First-principles data

formula  space group  case  method  result  expt.
rock-salt LaS  Fm-3m  +1% biaxial strain in the (001) plane  PET-OMAD-S (machine-learned potential)  volume per atom 25.0 A^3/atom  unstrained LaS (Fm-3m): volume = 25.08 Å³/atom (diffraction)
BaPbMo₂O₈  I4̄, no. 82  -  PET-OMAD-S (machine-learned potential)  isotropic aggregate VS 1.891 km/s; Debye temperature from elastic constants 253.5 K  -
AgAl  P63/mmc  -  r2SCAN  phonon resistivity ρph perpendicular to c at T = 300 K 9.412 μΩ-cm; phonon-induced electrical resistivity in the c direction at 300 K 10.28 μΩ-cm; EPC constant λ 0.450; electron mean free path at 300 K 11.88 nm  -
TiSiO4  Cmmm  -  rigid-ion Morse (force field)  lowest zone-center optical phonon frequency (negative if imaginary) 38.64 cm-1  -